Simulation summary

DFT (PBEsol) run on Sc5Fe [C2/m] finished: θD from the mean sound velocity = 363.9 K
HSE06 hybrid DFT run on HgZnC4N4S4 [P1], neutral C-on-N antisite defect (C_N), 28-atom cell finished: computed widest band gap in the vicinity of the Fermi level = 1.765 eV, computed HOMO-LUMO gap = 1.545 eV, total spin magnetic moment of the cell = 1 μ_B, maximum site-projected spin moment = 0.160 μ_B
OFR2 run on Pb4Sn4S7Se [Pm], neutral Pb vacancy (site 2 of 4), 32-atom cell, from the pure elements (remark: doubtful: it includes the strain energy of another functional's geometry) finished: E_form = 1.43 eV
HSE06 hybrid DFT run on GdFe2B2 [I4/mmm], (1 0 0) face, 5.4 Å film finished: DOS near EF (about ±0.2 eV) = 0.381 states/eV per atom, spin polarisation near the Fermi level = 4.29 %, maximum site-projected spin moment = 6.953 μ_B
HSE06 hybrid DFT run on CaYNi2As2 [P63/mmc], neutral Ca-on-As antisite defect (Ca_As), 36-atom cell, from the pure elements (remark: doubtful: it includes the strain energy of another functional's geometry) finished: E_form = 4.57 eV
HISS run on HfNi2Si2 [P4/nmm], (1 0 0) face, 3.7 Å film finished: computed band gap Eg = 0.00 eV
r2SCAN+rVV10 run on ZrFe3B2 [P6/mmm], Cu substituting for Fe (Cu_Fe), 1 in 18 finished: DOS near EF (about ±0.4 eV) = 0.616 states/eV per atom, spin polarisation near the Fermi level = -37.40 %, total spin magnetic moment of the cell = 19.12 μ_B, maximum site-projected spin moment = 1.674 μ_B
r2SCAN+SOC run on SrPd4Bi2 [P42/mnm], (100) surface, 12.3 Å film finished: WF = 3.33 eV
r2SCAN+D3(BJ) run on ScHf4Rh5 [P4/mmm] finished: DOS near EF (about ±0.2 eV) = 0.813 states/eV per atom
r2SCAN+rVV10 run on HfPt3Pd4 [C2/m] finished: DOS near EF (about ±0.4 eV) = 0.790 states/eV per atom
HSE06 hybrid DFT run on Hf2PdCu2 [P4/mbm], (1 0 0) face, 13.6 Å film finished: computed band gap Eg = 0.00 eV
PET-OMat-S (machine-learned potential) run on Ir4Zn5 [I4/mmm] finished: average volume per atom = 14.2 A^3/atom
r2SCAN meta-GGA run on Cu3FeSe4 [P-43m], Cr substituting for Fe, 1 in 4 finished: energy of substitution = -0.62 eV
SOGGA run on CrWN2 [Cm], Mn substituting for Cr (Mn_Cr), 1 in 8 (remark: doubtful: it includes the strain energy of another functional's geometry) finished: energy of substitution = 0.24 eV
optB86b-vdW run on La2Au4GaSi3 [P-4m2], neutral La-on-Au antisite (site 1 of 3), 30-atom cell, from the pure elements (remark: doubtful: it includes the strain energy of another functional's geometry) finished: E_form = 1.54 eV
rev-vdW-DF2 run on Al2TaNbO8 [Cm], N substituting for O (N_O) (site 8 of 8), 12.5% N finished: total spin magnetic moment of the cell = 1 μ_B, maximum site-projected spin moment = 0.484 μ_B
PET-OMAD-S (machine-learned potential) run on Mg2Ga [P63/mmc] finished: average volume per atom = 20.2 A^3/atom; vs lab value: Mg2Ga (P-62c): volume = 20.15 Å³/atom (diffraction)
r2SCAN meta-GGA run on InGeO3 [P-31m], As substituting for Ge (As_Ge), 1 in 6 finished: energy of substitution = 2.27 eV
r2SCAN meta-GGA run on Ba4Zn2PNAs2 [Pm] finished: average volume per atom = 28.9 A^3/atom
DFT (PBEsol) run on FeCoNi3Pt3 [C2/m] finished: Hill-averaged Poisson ratio = 0.299, longitudinal wave velocity of the polycrystalline aggregate = 5.189 km s⁻¹, shear sound speed (polycrystalline) = 2.777 km s⁻¹, θD from the mean sound velocity = 398.0 K
MS0 run on In2Si2O7 [C2/m], Ti substituting for In, 1 in 8 (remark: doubtful: it includes the strain energy of another functional's geometry) finished: energy of substitution = -3.31 eV
HSE06 hybrid DFT run on CsRbPtC2 [P3m1] finished: computed band gap Eg = 1.94 eV
DFT (PBEsol) run on Cs3Li3As2 [R-3m], neutral Li vacancy defect (v_Li), 32-atom cell finished: total spin magnetic moment of the cell = 1 μ_B, maximum site-projected spin moment = 0.170 μ_B
BEEF-vdW run on WRh2Co [Ama2] finished: DOS near EF (about ±0.2 eV) = 0.599 states/eV per atom, spin polarisation near the Fermi level = -11.16 %, maximum site-projected spin moment = 0.823 μ_B
r2SCAN meta-GGA run on La3Ir2PtSn3 [P31m] finished: cell length a = 7.569 angstrom, c-axis lattice parameter = 4.223 angstrom
r2SCAN meta-GGA run on Rb2PtH6 [Fm-3m], Sr substituting for Rb (Sr_Rb), 1 in 16 (remark: doubtful: the moment doesn't fit the electron count, so bands are partly filled on this k-mesh) finished: total spin magnetic moment of the cell = 0.776 μ_B, maximum site-projected spin moment = 0.026 μ_B
HISS+SOC run on Mg2LaZn4 [I4/mmm], (1 0 0) face, 6.9 Å film finished: computed band gap Eg = 0.00 eV
PET-MAD-S 1.6+D3(BJ) (machine-learned potential) run on Cs3K2NaP3H3 [R3] finished: average volume per atom = 28.4 A^3/atom
rMS-RPBEl run on Ta2Co [I4/mcm] finished: DOS near EF (about ±0.4 eV) = 0.904 states/eV per atom
DFT (PBEsol) run on Ba6AgN [R-3], neutral B interstitial (B_i), 32-atom cell, from the pure elements finished: E_form = -0.02 eV
PET-OMAD-S (machine-learned potential) run on La2Pd6Sn [P-3m1] finished: minimum optical phonon frequency ω_min at the Γ point (imaginary modes negative) = 68.97 cm⁻¹
MACE-MPA-0 (machine-learned potential) run on RhZn2Al6 [P-62m] finished: G_VRH = 30.07 GPa, VRH-averaged elastic modulus E = 80.86 GPa, second-order elastic constant C11 = 152.9 GPa, second-order elastic constant C12 = 75.42 GPa, second-order elastic constant C13 = 67.54 GPa, second-order elastic constant C33 = 89.81 GPa